Crystal, Space group, System, Method, Remark, Result, measured
Co₆Ga₅Al, #65, -, PBEsol, -, minimum optical phonon frequency ω_min at the Γ point (imaginary modes negative) 116.6 1/cm, -
Fe₅Al₄Ge, #123, -, MACE-MPA-0 (machine-learned potential), -, formation energy from the elements -0.27 eV per atom, -
NbMoMgC, #164, -, HSE06, -, N(E) within ~0.2 eV of E_F 0.486 states/eV per atom, -
MgGe₂O₅, #2, -, PBEsol, -, formation energy from the elements -2.05 eV per atom, -
MgCdTe₂, #160, -, PET-OMat-S (machine-learned potential), -, mean atomic volume 35.4 A^3/atom, -
B2 PbTe, -, under 1.5 GPa, r2SCAN, -, mean atomic volume 30.6 A^3/atom, PbTe (Fm-3m) at ambient pressure: volume 33.90 Å³/atom (diffraction)
MgZnSc₄Se₈, #216, "+1% (001) biaxial strain, out-of-plane dimension fixed", r2SCAN, -, "strain energy per atom 1.979 meV per atom; average in-plane normal stress (+ tensile, − compressive) 1.389 GPa", -
W2Mo2Se3Te5, Cm, at 4 GPa, evGW0@r²SCAN, -, theoretical band gap 0.88 eV, -
Cs₂SnH₅F, #107, -, SevenNet-0 (machine-learned potential), -, formation energy from the elements -0.56 eV per atom, -
TiCoC₂, #129, -, PBEsol, -, formation energy from the elements -0.29 eV per atom, -
HgSe, #160, -, Stillinger-Weber (force field), -, bulk modulus K 52 GPa, HgSe (F-43m): bulk modulus 53.8 GPa
Mn₂Al₃Ga₃, #10, -, PBEsol, -, mean atomic volume 13.7 A^3/atom, -
Rb₂TlBr₃, #71, -, mBEEF, doubtful, orientationally averaged effective hole mass (harmonic average) 1.290 m_0, -
CoNi3Al4, Pmmm, +1% biaxial strain in the (100) plane, r2SCAN, -, theoretical band gap 0.00 eV, -
Na2MgGeS4, I-42m, -, r2SCAN, -, orientationally averaged effective hole mass (harmonic average) 1.052 m_0, -
Hf2MnFeIr2Al2, P-4m2, -, PET-OMat-S (machine-learned potential), -, formation energy from the elements -0.68 eV per atom, -
Ti₂VMo₂, #166, -, PBEsol, -, minimum optical phonon frequency ω_min at the Γ point (imaginary modes negative) 180.4 1/cm, -
Pd₂Pt₂Si, #65, -, r2SCAN, -, mean atomic volume 15.3 A^3/atom, -
Sr₂Mn₃Sb₂O₂, #139, spins antiparallel between neighbouring (100) planes, r2SCAN, -, mean atomic volume 20.0 A^3/atom, -
Pt₂NiZn, #139, spins antiparallel between neighbouring (110) planes, r2SCAN, -, maximum site-projected spin moment 0.993 μ_B; ΔE relative to the ferromagnetic (FM) start 11.97 meV per Ni atom, -
Cd₅SeTe₄, #82, "[110], [001] shear strain component = +4.5%", PBEsol, -, orientationally averaged effective hole mass (harmonic average) 0.147 m_0; strain energy per atom 4.218 meV per atom; shear stress 0.909 GPa, -
CaNbNO₂, #140, -, LDA, -, orientationally averaged effective hole mass (harmonic average) 0.392 m_0, -
C₈H₂₀AsLiO₄, #15, under 6 GPa, mTASK, -, maximum site-projected spin moment 0.841 μ_B, -
Mn7Co, R-3m, -, r2SCAN, -, total magnetic moment per atom 3.52 Bohr magnetons per atom, -
WIrCoCu, #216, -, PBEsol+DMFT, -, largest paramagnetic-state d-shell local moment at long times 0.681 μ_B; largest equal-time local magnetic moment of any d shell 1.545 μ_B; effective mass enhancement 1.808, -
In₆PAs₅, #21, "biaxial ε_∥ = +2%, (100) plane", SOGGA11, -, mean atomic volume 28.8 A^3/atom, -
AlB2-type CrB₂, #191, uniaxial strain ε = -1% along [0001], LDA, -, theoretical band gap 0.00 eV, "unstrained CrB2 (P6/mmm): band gap 0 eV (a metal, no gap)"
Mn₂CoAl, #216, "biaxial ε_∥ = +1.5%, (110) plane", PBEsol, doubtful, "maximum site-projected spin moment 2.501 μ_B; strain energy per atom 6.033 meV per atom; average in-plane normal stress (+ tensile, − compressive) 5.662 GPa", -
FeCo₃Pd₃, #44, under 8 GPa, PBEsol, -, total magnetic moment per atom 1.28 Bohr magnetons per atom, -
Mn₄AuAl₅, #123, -, PBEsol, -, "N(E) within ~0.2 eV of E_F 0.508 states/eV per atom; electron spin polarization in an energy window around E_F -34.23 %; maximum site-projected spin moment 2.224 μ_B; magnetocrystalline anisotropy energy (MAE, easy axis positive) 0.103 meV per atom; MCA energy density (+ easy axis, − easy plane) 1.236 MJ/m³; μ_orb of the most magnetic element 0.031 μ_B", -
FeB-type ZrGe, -, "biaxial ε_∥ = -2.25%, (001) plane", r2SCAN, -, mean atomic volume 18.2 A^3/atom, -
C10H8N2, P21/c, +3% uniaxial strain along [001], rSCAN, doubtful, orientationally averaged effective hole mass (harmonic average) 3.983 m_0, -